DFT results

- AlNbO4 (aluminum niobate) (Cmmm), +0.8% (010) biaxial strain: GW (G₀W₀@PBE) calculated direct gap Eg,dir 2.904 eV
- ordered In0.75Ga0.25Se0.5S0.5 (P3m1): PBE+D3(BJ) calculated direct gap Eg,dir 0.586 eV
- ZrO2 (zirconium dioxide) (P42/nmc): PBE0 calculated direct gap Eg,dir 6.520 eV [expt.: ZrO2 (tetragonal, P42/nmc): smallest direct gap 5.87 eV (film, nanostructure, 5 nm layers in Al2O3 nanolaminate, Al2O3 absorption subtracted, optical transmission and reflection)]
- SrBaNI (R3m): HSE06@PBE calculated direct gap Eg,dir 2.580 eV
- ordered CsTlBr1.5Cl1.5 (Fmm2), [010] axis strained uniaxially by -1.6%: r2SCAN0 calculated direct gap Eg,dir 2.788 eV
- ScInN2 (P4/mmm): PBE0 calculated direct gap Eg,dir 2.442 eV
- AuNaTe4 (P2/c), at 8 GPa: LAK calculated direct gap Eg,dir 0.637 eV
- normal spinel Mg2TiO4 (Fd-3m): MS2 calculated direct gap Eg,dir 4.784 eV
- Al4Sb3P (P-43m), +3% uniaxial strain along [111], other dimensions held: GW (G₀W₀@PBE) calculated direct gap Eg,dir 1.352 eV
- hexagonal GaInO3 (P63/mmc): HSE calculated direct gap Eg,dir 3.463 eV [expt.: GaInO3 (β-Ga2O3 type, C2/m): band gap 3.3 eV (approximate)]
- ordered In0.5Ga0.5Se (P3m1), [11-20] axis strained uniaxially by +3%: HSE06@PBE calculated direct gap Eg,dir 0.713 eV
- B2NP (P-6m2): HSE calculated direct gap Eg,dir 0.855 eV
- ordered Ga0.5Al0.5N (P3m1), +1.5% equibiaxial strain in (11-20), other strain components zero: HSE06@PBE calculated direct gap Eg,dir 3.658 eV
- ScGaN2 (P3m1), at 3 GPa: RPBE calculated direct gap Eg,dir 2.214 eV
- YTaO4 (yttrium tantalate) (P21), +2% equibiaxial strain in (001), other strain components zero: revPBE calculated direct gap Eg,dir 3.294 eV [expt.: unstrained YTaO4 (C2/c): band gap 5.0 eV (transmittance)]
- BN (boron nitride), sheet, +1.6% equibiaxial in-plane strain: GGA-PBE calculated direct gap Eg,dir 4.550 eV